Calculated properties

MACE-MPA-0 (machine-learned potential) gives Sb5Al2P2As5 (space group R3m) a formation energy per atom of -0.01 eV/atom. SevenNet-l3i5 (machine-learned potential) gives Ba2SnRuO6 (space group Fm-3m) a formation energy per atom of -1.91 eV/atom. PBE+D3(BJ) predicts that BaAgTeF (space group P4/nmm) has a formation energy per atom of -1.98 eV/atom. SevenNet-l3i5 (machine-learned potential) predicts that TaV2MoCN3 (space group P3m1) has a formation energy per atom of -0.66 eV/atom. PET-MAD-S 1.6 (machine-learned potential) predicts that β-Si3N4 (space group P63/m) (starting from the P63/m structure) has a formation energy per atom of -1.30 eV/atom. As measured, Si3N4 (P63/m) has a formation enthalpy of -828 kJ/mol (powder, 298.15 K, fluorine combustion calorimetry). DFT-LDA predicts that GeSc2Se2Te2 (space group I-4m2) has a formation energy per atom of -0.97 eV/atom. MACE-MPA-0 (machine-learned potential) gives MgPbSe2 (space group R3m) a formation energy per atom of -0.81 eV/atom. DFT (PBEsol) gives PbZnSe2 (space group P3m1) a formation energy per atom of -0.43 eV/atom. DFT (PBEsol) predicts that VTaC2 (space group P-6m2) has a formation energy per atom of -0.45 eV/atom. r2SCAN meta-GGA predicts that Mg3ZnO4 (space group Cm) (remark: doubtful: it includes the strain energy of another functional's geometry) has a formation energy per atom of -2.61 eV/atom. r2SCAN meta-GGA predicts that SnPtTe4 (space group P2/m) (remark: doubtful: it includes the strain energy of another functional's geometry) has a formation energy per atom of -0.27 eV/atom. PBE+U predicts that Cs2TlVF6 (space group R-3m) has a formation energy per atom of -2.97 eV/atom. DFT-LDA predicts that GaVS2Se2 (space group Pm) (remark: doubtful: it includes the strain energy of another functional's geometry) has a formation energy per atom of -0.57 eV/atom. PET-OMat-S (machine-learned potential) predicts that In3AlGa2N6 (space group P31m) has a formation energy per atom of -0.31 eV/atom. r2SCAN meta-GGA predicts that Nb2O5 (space group Pbam) has a formation energy per atom of -2.80 eV/atom. In experiments on Nb2O5 (phase not stated), the formation enthalpy is -462.96 kcal/mol (298 K). WC predicts that CsAuO2 (space group P63/mmc) (remark: doubtful: it includes the strain energy of another functional's geometry) has a formation energy per atom of -0.39 eV/atom. DFT (PBE) predicts that HgZnSSe (space group P3m1) has a formation energy per atom of -0.41 eV/atom. MACE-MPA-0 (machine-learned potential) gives MnPdCo2 (space group P4mm) a formation energy per atom of 0.05 eV/atom. MACE-MPA-0 (machine-learned potential) gives FeTaS4 (space group Cmmm) a formation energy per atom of -0.58 eV/atom. PBE+U predicts that Sr3Mg2Gd2Sb6 (space group Pbam) has a formation energy per atom of -0.82 eV/atom. PET-OMat-S (machine-learned potential) predicts that AlBNP (space group P3m1) (remark: doubtful: it includes the strain energy of another functional's geometry) has a formation energy per atom of -0.36 eV/atom. PBE+U predicts that Ba2InCrO5 (space group Ima2) has a formation energy per atom of -2.48 eV/atom. PBE+D3(BJ) predicts that W3ZrS4Se4 (space group P-6m2) has a formation energy per atom of -0.81 eV/atom. DFT-LDA predicts that HfGeTiO6 (space group P3m1) has a formation energy per atom of -2.81 eV/atom.